r²SCAN gives Ta$_4$GaAl (P4/mcc) a shear modulus of 124 GPa, a Young's modulus of 307 GPa, a Poisson ratio of 0.24, a density of 13.4 g/cm³, a hydrostatic bulk modulus of 197 GPa and a universal anisotropy index of 0.29.
r2SCAN+rVV10 gives As$_2$S$_5$ (C2/c) a shear modulus of 6.8 GPa, a Young's modulus of 17.7 GPa, a Poisson ratio of 0.31, a density of 2.92 g/cm³, a hydrostatic bulk modulus of 12.9 GPa and a universal anisotropy index of 9.6.
r²SCAN predicts that Sr2La4Mg2RuO12 (I4/mmm) has a shear modulus of 84.2 GPa, a Young's modulus of 212 GPa, a Poisson ratio of 0.26, a density of 6.25 g/cm³, a hydrostatic bulk modulus of 145 GPa and a universal anisotropy index of 0.20.
r²SCAN gives WSb$_2$S (C2/m) a shear modulus of 33.7 GPa, a Young's modulus of 84.0 GPa, a Poisson ratio of 0.25, a density of 7.84 g/cm³, a hydrostatic bulk modulus of 50.8 GPa and a universal anisotropy index of 1.8.
r²SCAN gives Hf$_3$NbSn$_2$C$_2$ (P3m1) a shear modulus of 88.4 GPa, a Young's modulus of 223 GPa, a Poisson ratio of 0.26, a density of 10.9 g/cm³, a hydrostatic bulk modulus of 155 GPa and a universal anisotropy index of 0.14.
r2SCAN+rVV10 predicts that orthorhombic C6H6AgClO4 (Cmcm) has a shear modulus of 9.5 GPa, a Young's modulus of 25.1 GPa, a Poisson ratio of 0.32, a density of 2.68 g/cm³, a hydrostatic bulk modulus of 22.2 GPa and a universal anisotropy index of 2.2.
In the lab, TbFeO3 (Pnma) shows a density of 7.657 g/cm³ (single crystal, X-ray density, X-ray diffraction) and a bulk modulus of 181 GPa (orthorhombic perovskite, powder, synchrotron XRD in diamond anvil cell). r2SCAN+U predicts that TbFeO3 (Pnma) has a shear modulus of 91.0 GPa, a Young's modulus of 237 GPa, a Poisson ratio of 0.30, a density of 7.69 g/cm³, a hydrostatic bulk modulus of 196 GPa and a universal anisotropy index of 0.12.
r²SCAN predicts that Mg8Pt4B (Fd-3m) has a shear modulus of 37.0 GPa, a Young's modulus of 98.0 GPa, a Poisson ratio of 0.32, a density of 7.14 g/cm³, a hydrostatic bulk modulus of 93.3 GPa and a universal anisotropy index of 0.04.
r²SCAN gives KSrCuH4 (P21/m) a shear modulus of 12.3 GPa, a Young's modulus of 31.3 GPa, a Poisson ratio of 0.27, a density of 2.84 g/cm³, a hydrostatic bulk modulus of 21.8 GPa and a universal anisotropy index of 1.5.
r2SCAN+U predicts that CaLa$_2$Cr$_2$Ti$_2$O$_{12}$ (C2) has a shear modulus of 98.2 GPa, a Young's modulus of 251 GPa, a Poisson ratio of 0.28, a density of 5.30 g/cm³, a hydrostatic bulk modulus of 190 GPa and a universal anisotropy index of 0.07.
r2SCAN+rVV10 gives Y$_3$Sb$_2$P (P-3m1) a shear modulus of 46.2 GPa, a Young's modulus of 115 GPa, a Poisson ratio of 0.24, a density of 5.53 g/cm³, a hydrostatic bulk modulus of 73.3 GPa and a universal anisotropy index of 0.90.
r²SCAN gives Sr3O2(AsO4) (Cmc21) a shear modulus of 27.8 GPa, a Young's modulus of 72.6 GPa, a Poisson ratio of 0.30, a density of 4.32 g/cm³, a hydrostatic bulk modulus of 60.8 GPa and a universal anisotropy index of 0.54.
As measured, Al3Si2O7(OH)3 (phase pi) has a density of 3.23 g/cm³. r²SCAN predicts that Al$_3$Si$_2$O$_7$(OH)$_3$ (P-1) has a shear modulus of 92.6 GPa, a Young's modulus of 227 GPa, a Poisson ratio of 0.23, a density of 3.23 g/cm³, a hydrostatic bulk modulus of 135 GPa and a universal anisotropy index of 0.38.
Experimentally, K2Mg(SO4)2·6H2O (P21/c) has a density of 2.03 g/cm³ (picromerite). r²SCAN gives K$_2$Mg(SO$_4$)$_2$·6H$_2$O (P2$_1$/c) a shear modulus of 11.6 GPa, a Young's modulus of 30.3 GPa, a Poisson ratio of 0.31, a density of 2.06 g/cm³, a hydrostatic bulk modulus of 26.9 GPa and a universal anisotropy index of 0.37.
r²SCAN predicts that MgRhIn$_5$ (P4/mmm) has a shear modulus of 8.9 GPa, a Young's modulus of 25.6 GPa, a Poisson ratio of 0.43, a density of 7.39 g/cm³, a hydrostatic bulk modulus of 63.4 GPa and a universal anisotropy index of 6.2.
r2SCAN+rVV10 predicts that BiTe2 (C2/m) has a shear modulus of 10.6 GPa, a Young's modulus of 27.9 GPa, a Poisson ratio of 0.31, a density of 7.32 g/cm³, a hydrostatic bulk modulus of 20.9 GPa and a universal anisotropy index of 3.7.